DFT results

Calculations on Ni$_{2}$Ag$_{2}$Cu$_{3}$Al$_{3}$ intermetallic (No. 8) with r2SCAN yield a cell parameter a of 12.52 Å, a unit cell dimension b of 3.898 Å, a length of lattice vector c of 6.050 Å, a density of 7.264 g cm⁻³, an average nearest-neighbor distance ⟨d$_{NN}$⟩ of 2.433 Å and a lattice parameter β (conventional cell) of 110.5 °.
With HSE06, we obtain for Cd6ZrO8 (Fm-3m) (at 2 GPa) a cell parameter a of 9.378 Å, a density of 7.198 g cm⁻³, an average nearest-neighbor distance ⟨d$_{NN}$⟩ of 2.232 Å and an average nearest-neighbor distance at the 6-coordinate Zr site of 2.104 Å.
Calculations on Pb3SnSeTe2S (Pmm2, No. 25) (Pmm2-type order, 62% pairs of dissimilar atoms) with HSE06 yield a cell parameter a of 4.401 Å, a unit cell dimension b of 6.276 Å, a length of lattice vector c of 9.244 Å, a density of 7.198 g cm⁻³ and an average nearest-neighbor distance ⟨d$_{NN}$⟩ of 2.987 Å.
With HSE06, we obtain for CaNiF$_{6}$ (calcium nickel fluoride) (No. 148) a cell parameter a of 5.187 Å, a length of lattice vector c of 13.99 Å, a density of 3.250 g cm⁻³ and an average nearest-neighbor distance ⟨d$_{NN}$⟩ of 1.834 Å.
Calculations on omega-phase Ti (-0.5% uniaxial strain along [0001]) with r2SCAN yield a cell parameter a of 4.572 Å, a length of lattice vector c of 2.810 Å, a density of 4.687 g cm⁻³, an average nearest-neighbor distance ⟨d$_{NN}$⟩ of 2.697 Å, a shortest Ti nearest-neighbour distance of 2.640 Å and a longest Ti–X distance (X = first-shell neighbor) of 2.990 Å. In the lab, unstrained Ti (phase not stated) shows a density of 4.51 g/cm³ (one of several solid forms). In the lab, unstrained Ti (ω, hP2, P6/mmm) shows a = 4.625, c = 2.813 Å (metastable, decompressed).
With r²SCAN+D3(BJ), we obtain for Ge$_{3}$SSe$_{3}$Te$_{2}$ (No. 156) (-2.4% biaxial strain in the (0001) plane) a cell parameter a of 3.524 Å, a length of lattice vector c of 19.34 Å, a density of 5.924 g cm⁻³, an average nearest-neighbor distance ⟨d$_{NN}$⟩ of 2.576 Å, a shortest Ge nearest-neighbour distance of 2.451 Å and a longest Ge–X distance (X = first-shell neighbor) of 2.531 Å.
With rVV10, we obtain for C$_{26}$H$_{28}$N$_{4}$O$_{2}$ (No. 14) (at 0.5 GPa) a cell parameter a of 6.014 Å, a length of lattice vector c of 11.36 Å, a density of 1.381 g cm⁻³, an average nearest-neighbor distance ⟨d$_{NN}$⟩ of 1.145 Å, a shortest O nearest-neighbour distance of 1.250 Å and a longest O–X distance (X = first-shell neighbor) of 1.250 Å. When C26H28N4O2 (P21/c) is measured, a = 6.186 Å (single crystal, 243 K, single-crystal X-ray diffraction, on the paper's own axes).
Calculations on CoCuAl6 (P-6m2) with r2SCAN yield a cell parameter a of 4.210 Å, a length of lattice vector c of 7.496 Å, a density of 4.104 g cm⁻³ and an average nearest-neighbor distance ⟨d$_{NN}$⟩ of 2.432 Å.